Simulation summary

crystal  symmetry  system  theory  result  lab value
chalcopyrite cadmium tin phosphide  -  bands: hse06, direction: fastest, kelvin: 300, field: 20, length: 50  ensemble Monte Carlo (on r²SCAN's valleys corrected by HSE06)  peak electron drift velocity 2.41 10⁷ cm/s; drop in electron drift velocity from its peak to its value at twice the peak field 31 %; electron drift velocity under an applied field of 20 kV/cm 1.59 10⁷ cm/s; average electron velocity over the first 50 nm at 20 kV/cm 2.38 10⁷ cm/s  -
NbNF2  Pmc21  -  r²SCAN  computed band-gap energy 1.27 eV  -
SrAgAl3  I4mm  -  r²SCAN  density 4.21 g/cm3; decomposition energy ΔEd (compound minus competing phases) -4 meV per atom; atomisation energy per atom 3.39 eV per atom; electronic density of states at the Fermi level N(EF) 0.34 per eV per atom  -
Sc4GaGe3O4  P3m1  -  r²SCAN  bulk modulus 108 GPa  -
Ba2AuAs  Cmcm  -  r²SCAN+rVV10  formation enthalpy -1.01 eV per atom  -
Sc3As2Se  Immm  -  r²SCAN  density 4.92 g/cm3; decomposition energy ΔEd (compound minus competing phases) -3 meV per atom; atomisation energy per atom 5.12 eV per atom; electronic density of states at the Fermi level N(EF) 0.30 per eV per atom  -
HfTiNb2O6N2  P-1  -  DD-RSH-CAM with spin-orbit coupling  computed Eg^dir − Eg (DD-RSH-CAM) 0.10 eV  -
Mg3BiSb5  I212121  -  r²SCAN+rVV10  formation enthalpy -0.22 eV per atom  -
FeOF (iron oxyfluoride)  Pmn21  -  Meep, on r²SCAN with the gap of HSE06  polarization extinction ratio (PER) of the wire grid at 193 nm 25.0 dB; pass-axis transmittance of the wire grid at 193 nm 28 %  -
RuPdAl2  P4/mmm  -  r²SCAN  bulk modulus 202 GPa  -
InSbO3  Pnma  -  r²SCANh  atomic volume 13.3 A^3/atom  -
HfTeS  C2/m  -  Boltzmann transport at a constant relaxation time (r²SCAN's bands fitted to HSE06's, with spin-orbit coupling)  conductivity effective mass at a hole concentration of 10²⁰ cm⁻³ and 300 K 0.27 m_0; thermopower at 300 K for hole doping of 10²⁰ cm⁻³ within the constant scattering time approximation 73 μV/K; n-type power factor anisotropy at 300 K (best-axis peak over worst-axis value at the same doping) 8.0; p-type PF_best/PF_worst at 300 K and the optimal doping for the best axis 232.4; complexity factor Nv*K* at an electron doping level of 10²⁰ cm⁻³ and T = 300 K 3.9; p-type Fermi surface complexity factor Nv*K* at 10²⁰ cm⁻³ and 300 K 2.8  -
LiOsPt  P3m1  -  r²SCAN  electrical resistivity at 300 K 7.7 uOhm cm  -
Nb6InAl  Pm-3  -  r²SCAN  density 8.04 g/cm3; decomposition energy ΔEd (compound minus competing phases) 36 meV per atom; atomisation energy per atom 5.71 eV per atom; electronic density of states at the Fermi level N(EF) 1.37 per eV per atom  -
CaLu2O4  Fd-3m  -  r²SCAN0  computed direct band gap 6.59 eV; density 7.23 g/cm3; decomposition energy ΔEd (compound minus competing phases) 38 meV per atom  CaLu2O4 (CaFe2O4 type, Pnma): density 8.09 g/cm³ (single crystal, X-ray diffraction)
A15 Ti3Sb  -  -  PBEsol  atomic volume 17.1 A^3/atom  volume 17.76 Å³/atom (diffraction)